Calculated properties

CaPd₄Si₃ (P2₁/m) was studied in r2SCAN, where its mass per unit volume equals 6.89 g/cc, its energy above the convex hull of competing phases equals 65 meV per atom, its energy of cohesion equals 4.76 eV atom⁻¹ and its electronic DOS g(E_F) equals 0.36 per eV per atom.
As measured, Al2Ca3O6 (Pm-3m) has a volume of 13.43 Å³/atom (diffraction). Within HSE06, Al₂Ca₃O₆ (R3̄) is found to have a cell volume per atom of 14 A^3/atom.
CuGeInS₄ (I4̄) was studied in r2SCAN+rVV10 (remark: without LO-TO splitting), where its highest optical phonon frequency at Γ equals 386 1/cm.
an AsBr₂Na₅Se₄(111) slab (Amm2) was studied in r2SCAN+rVV10 (remark: may be polar), where its surface energy per unit area equals 0.4 J/m².
NaAuSb (F-43m) was studied in r2SCAN, where its mass per unit volume equals 7.94 g/cc, its energy above the convex hull of competing phases equals 73 meV per atom, its energy of cohesion equals 2.70 eV atom⁻¹ and its electronic DOS g(E_F) equals 0.47 per eV per atom.
CaLaMgO₆Ta (Pc) was studied in HSE06, where its calculated minimum vertical gap between the valence and conduction bands equals 5.97 eV, its mass per unit volume equals 6.47 g/cc and its energy above the convex hull of competing phases equals -16 meV per atom.
Within r2SCAN, of the electrons alone, at long wavelengths, NaBiTe2 (I41/amd) is found to have an optical birefringence of 2.887 and an optical index n of 5.841.
Within r2SCAN+DMFT at 600 K with a fixed double counting, FeGaAl (Pmmm) is found to have a visible light transmittance of a 10 nm metal film (DMFT) of 34 %, an E_g from paramagnetic DMFT optics of 0.0 eV, a conductivity spectral weight from 0 to 0.5 eV in DMFT, normalised to its band-theory value of 76 %, a DMFT absorption coefficient at 5000 nm of 36.8 per μm, a DMFT reflectance at 5000 nm of 90 % and an α_sol (flat surface, DMFT) of 53.2 %.
GaPd₇ (Fm3̄m) was studied in r2SCAN with the coupling to phonons, where its r2SCAN electronic specific heat coefficient γ, including any spin-orbit correction equals 37.61 mJ/(mol K²).
BaGa (R3̄m) was studied in G0W0 from r2SCAN, where its G0W0 quasiparticle lifetime of electrons 2 eV above the Fermi level equals 2.28 fs, its electron inelastic mean free path λ at 2 eV in the G0W0 approximation equals 1.0 nm, its electron inelastic mean free path λ at 5 eV in the G0W0 approximation equals 0.5 nm, its inelastic lifetime τ of 2 eV holes in the G0W0 approximation equals 1.7 fs and its G0W0 hole inelastic mean free path at 2 eV equals 0.9 nm.
Within r2SCAN+rVV10, Ba₅Bi₃O₁₁ (Amm2) is found to have a total magnetic moment per atom of 0.0 μ_B/atom.
Bi₄In₄K₃ (C2/m) was studied in PBEsol, where its resistivity of a square wire of width 8 nm at room temperature equals 151.2 μΩ·cm.
Within HSE06, Al₂O₆Sr₃ (R3̄) (remark: without LO-TO splitting) is found to have a highest optical phonon frequency at Γ of 908 1/cm.
Within r2SCAN+rVV10, AlPSeZn (Pca2₁) is found to have a bulk modulus B_0 of 78 GPa.
Mg₂O₅W (Cmcm) was studied in r2SCAN, where its cell volume per atom equals 12 A^3/atom.
GaLaTe₂ (R3̄m) (temperature: 900, bands: hse06, carriers: electrons, doping: 19) was studied in phonons at Γ and the response to a field (r2SCAN), where its zero-frequency dielectric constant ε(0) given to AMSET equals 28.3 and its effective POP energy equals 16 meV.
Within G0W0 from r2SCAN, GePt₃Y (P4mm) is found to have a G0W0 quasiparticle lifetime of electrons 2 eV above the Fermi level of 10.1 fs, an electron inelastic mean free path λ at 2 eV in the G0W0 approximation of 4.4 nm, an electron inelastic mean free path λ at 5 eV in the G0W0 approximation of 1.2 nm, an inelastic lifetime τ of 2 eV holes in the G0W0 approximation of 14.7 fs and a G0W0 hole inelastic mean free path at 2 eV of 3.6 nm.
As measured, Se2Ta (P63/mmc) has a plasma energy of 0.746 eV (along c, from the spectral weight below 2,000 cm⁻¹, by infrared reflectivity, on a single crystal). 2H-Se₂Ta (P6₃/mmc) (wavelength: 775, thickness: 10) was studied in r2SCAN, from the optical spectrum, where its ω_p,intra equals 2.80 eV.
Within r2SCAN, GaPdSc (Pnma) is found to have a cell volume per atom of 17 A^3/atom.
Within a photodiode's simulation (drift-diffusion, with HSE06's gap and AMSET on r2SCAN's bands), B₆Ba₃O₁₆Si₂ (P1̄) is found to have a product of 3 dB bandwidth and QE of 0.00 GHz and a QE at 430 nm of 0.00 %.
Cd₂SSe₂Zn (Cmc2₁) was studied in G0W0 from r2SCAN, where its calculated G0W0 band gap to which the spectrum is shifted equals 2.26 eV and its calculated E_g^G₀W₀ equals 2.26 eV.
Within r2SCAN+rVV10, a Hg₂Se₃TeZn₂(111̄) slab (C2) is found to have a surface energy per unit area of 0.4 J/m².
Within first-order quasi-harmonic phonons in HSE06 (with r2SCAN's k-mesh correction), CdNY₂ (Cmcm) is found to have a HSE06 volume at room temperature including vibrational effects of 20.45 A^3/atom and a fraction of the positive expansion contribution compensated by NTE modes (mode Grüneisen parameter γ_i < 0) at room temperature, calculated with HSE06 of 0.00 %.
The (116) surface of MnPd4Au3 (I4/mmm) was studied in r2SCAN, where its surface energy per unit area equals 1.4 J/m².